Simulation summary

GdIr2Si2 (I4/mmm) was studied in hybrid DFT (HSE06), where its magnetic moment per atom equals 0.00 Bohr magnetons per atom.
CrFeCoSn (F-43m) was studied in DFT (r2SCAN) (remark: doubtful: the cells may be in different spin or electronic states, so their differences needn't come from the stated change), where its ρ equals 8.410 g/cm³, its ⟨dNN⟩ equals 2.636 angstrom, its lattice parameter a equals 6.086 angstrom and its average nearest-neighbor distance at the 8-coordinate Sn site equals 2.636 angstrom.
chalcopyrite MgSiP2 (I-42d) was studied in WC, where its atomic volume equals 21.0 Å3/atom. Experiment gives it a volume of 20.65 Å³/atom (diffraction).
CoLi4 (No. 87) was studied in BEEF-vdW, where its formation energy equals 0.17 eV atom⁻¹.
TaNa3SSe3 (No. 160) (lattice fixed to that of Ag3TaSSe3) was studied in DFT (r2SCAN), where its calculated direct gap Eg,dir equals 3.080 eV.
ordered Ba0.5Sr0.5O2 (No. 65) was studied in DFT-PBEsol, where its total (electronic + ionic) dielectric constant equals 23.3.
Within DFT (LDA), CuAlSe2 (Pm) (at 0.5 GPa) is found to have a calculated VBM–CBM gap of 0.99 eV. When CuAlSe2 (chalcopyrite, I-42d) at ambient pressure is measured, the band gap is 2.71 eV.
Within vdW-DF2, InSe (C2/m) is found to have an atomic volume of 33.6 Å3/atom.
Within hybrid DFT (HSE06), ZrAuPb (P-6m2) is found to have a formation energy of -0.21 eV atom⁻¹.
ordered Hf0.5Zr0.5GeO4 (No. 119) ((100) in-plane biaxial strain of +1.5%) was studied in DFT-PBEsol, where its calculated direct gap Eg,dir equals 4.019 eV.
Within AM05, ordered In0.4Ga0.6Sb0.6As0.4 (No. 160) is found to have an atomic volume of 28.7 Å3/atom.
Within DFT (LDA), GeSn6C (No. 156) ((0001) in-plane biaxial strain of +2.4%) is found to have a density of states N(E) averaged over approximately EF ± 0.2 eV of 0.297 states/eV per atom.
SnMnNa2I6 (No. 146) was studied in MACE-MPA-0 (machine-learned potential), where its atomic volume equals 38.4 Å3/atom.
In3B2As5 (No. 160) was studied in SevenNet-l3i5 (machine-learned potential), where its Voigt–Reuss–Hill shear modulus equals 10.42 GPa, its aggregate Young's modulus Y (VRH) equals 29.22 GPa, its elastic constant C11 equals 54.39 GPa, its elastic constant C12 equals 45.73 GPa, its elastic constant C13 equals 33.21 GPa and its elastic constant C33 equals 133.6 GPa.
Within SevenNet-0 (machine-learned potential), GaAlTe3 (No. 9) is found to have an atomic volume of 33.0 Å3/atom.
Ag2ZnSc (No. 99) was studied in DFT-PBEsol, where its atomic volume equals 17.2 Å3/atom.
Within hybrid DFT (HSE06), alpha-PtTi ((001) in-plane biaxial strain of +2%, no out-of-plane cell relaxation) is found to have a lowest zone-center optical phonon frequency (negative if imaginary) of 68.28 1/cm.
Within DFT-PBEsol, CuHg2AlSeS3 (Cm) is found to have a bulk modulus of 69 GPa.
NbZr2N3 (No. 164) was studied in LAK (remark: doubtful: it includes the strain energy of another functional's geometry), where its formation energy equals -1.51 eV atom⁻¹.
Within HISS, BiSb3S6 (No. 8) (at p = 0.5 GPa) is found to have a calculated VBM–CBM gap of 1.20 eV.
chalcopyrite InLiTe2 ((110) in-plane biaxial strain of +0.8%) was studied in DFT (r2SCAN), where its total (electronic + ionic) dielectric constant equals 9.1. In the lab, unstrained InLiTe2 (tetragonal, I-42d) shows a static permittivity of 7.9.
Within DFT (r2SCAN), AuLa2LiO2Se2 (No. 115) is found to have a lattice parameter a of 4.124 angstrom, a unit cell dimension c of 9.112 angstrom, a ρ of 7.198 g/cm³, a ⟨dNN⟩ of 2.525 angstrom, a shortest center-to-vertex distance in the Li coordination polyhedron of 2.661 angstrom and a d_max from Li to its first coordination shell of 2.916 angstrom.
zinc-blende AlP (F-43m) (+3.6% uniaxial strain along [111], other dimensions held) was studied in DFT (r2SCAN), where its ⟨dNN⟩ equals 2.391 angstrom, its shortest center-to-vertex distance in the Al coordination polyhedron equals 2.391 angstrom and its d_max from Al to its first coordination shell equals 2.430 angstrom.
Within rVV10, GeSSe (No. 164) is found to have a bulk modulus of 38 GPa.